Computed values

crystal & symmetry & system & method & calculated minimum direct energy gap [eV] & expt. \\
\hline
NaBeAs(11-20) slab & P63/mmc, no. 194 & 3.8 Å slab & HSEsol & 2.411 & - \\
wurtzite indium antimonide(11-20) slab & P63mc, no. 186 & 4.7 Å slab & PW91 & 1.453 & bulk InSb (zinc blende, F-43m): band gap 0.24 eV \\
La2YLuO6(11-20) slab & P3m1, no. 156 & 3.8 Å slab & WC & 3.201 & - \\
TaVO5 & P21/m, no. 11 & - & r²SCAN & 2.403 & - \\
tiemannite (mercury selenide) & - & (1 1 0) slab, 6.6 Å slab & RPBE & 0.766 & bulk HgSe (F-43m): band gap 0.0 eV (zero-gap material) \\
ordered Sn0.5Ge0.5Bi2Te4 & C2/m, no. 12 & sheet, 1 monolayer & HSE06@PBE & 1.366 & - \\
MgZnBr4 & P2/m & - & HSE06+D3(BJ) & 4.688 & - \\
rutile zinc fluoride & - & - & GGA-PBE & 3.440 & band gap 7.0 eV \\
Hf2N2O(0 0 1) slab & C2/c, no. 15 & 4.8 Å slab & PBE0@PBE & 2.574 & - \\
Na2PdC2(11-20) slab & P-3m1, no. 164 & 4.5 Å slab & HSE06@PBE & 2.314 & bulk Na2PdC2 (P-3m1): smallest direct gap 2.09 eV (powder, diffuse reflectance) \\
ordered Sn0.5Si0.5O2(1 0 0) slab & P-421m, no. 113 & 4.5 Å slab & HSE06@PBE & 4.312 & - \\
In2NP(11-20) slab & R3m, no. 160 & 7.6 Å slab & GGA-PBEsol & 0.712 & - \\
AlBN2(11-20) slab & P3m1, no. 156 & 5.7 Å slab & GGA-PBE & 2.446 & - \\
2H-aluminum phosphide(10-10) slab & - & 10.0 Å slab & HSE06@PBE & 2.725 & bulk AlP (F-43m): smallest direct gap 3.6 eV (298 K, at zone centre) \\
MoSeTe & P63mc, no. 186 & sheet, 1 monolayer & LDA & 1.329 & - \\
GaAlO3(0001) slab & R-3, no. 148 & 4.5 Å slab & PBE+D4 & 2.743 & GaAlO3 (alloy, R-3c): band gap 6.45 eV (film, XPS energy-loss onset) \\
HfTiS4 & C2/c & sheet, 2 layers & r²SCAN & 0.780 & - \\
barium sulfide(11-20) slab & P63/mmc, no. 194 & 4.4 Å slab & HSE06@PBE & 3.470 & bulk BaS (NaCl type, Fm-3m): smallest direct gap 3.94 eV (single crystal, 2 K, direct gap at X point) \\
silica & - & (001) film, roughly 9 Å in thickness, outermost O sites occupied by Se & HSE06@PBE & 3.587 & - \\
InScAl2O6(0 1 0) slab & P21/c, no. 14 & 7.7 Å slab & LDA & 2.333 & - \\
disilicon dinitride oxide(0 1 0) slab & Cmc21, no. 36 & 8.3 Å slab & PBE0@PBE & 5.192 & - \\
SnBiSbTe4 & C2/m, no. 12 & - & LDA & 0.319 & - \\
sphalerite zinc selenide(1 1 0) slab & - & 6.1 Å slab & HSE06@PBE & 2.867 & bulk ZnSe (F-43m): band gap 2.82 eV \\
GeSi2N4(0 1 0) slab & P21/m, no. 11 & 7.4 Å slab & HSE06@PBE & 2.337 & - \\
NaCl-type calcium selenide(0 0 1) slab & - & 11.8 Å slab & PBE+D3 & 2.383 & bulk CaSe (NaCl type, Fm-3m): smallest direct gap 4.9 eV (single crystal, 2 K, direct gap at X point) \\
B2NP(11-20) slab & R3m, no. 160 & 5.8 Å slab & LAK & 1.567 & - \\
Al2CS & R3m, no. 160 & - & PBE+D2 & 1.833 & - \\
Sn7ZnO8 & Cm, no. 8 & - & HSE06@PBE & 1.597 & - \\
ordered InP0.2As0.8(1 0 0) slab & I-4m2, no. 119 & 6.4 Å slab & r²SCAN & 1.185 & - \\
Cs2O & - & (11-20) film, about 8 Å thick, with Rb for the outermost Cs & HSE06@PBE & 1.672 & - \\
RbCl & Pm-3m & - & HSE06@PBE & 6.528 & RbCl (NaCl structure, Fm-3m): band gap 8.35 eV \\
ordered In0.5Ga0.5P(1 0 0) slab & Pmn21, no. 31 & 8.0 Å slab & GGA-PBEsol & 1.838 & bulk In0.5Ga0.5P (alloy, F-43m): band gap 1.85 eV (direct) \\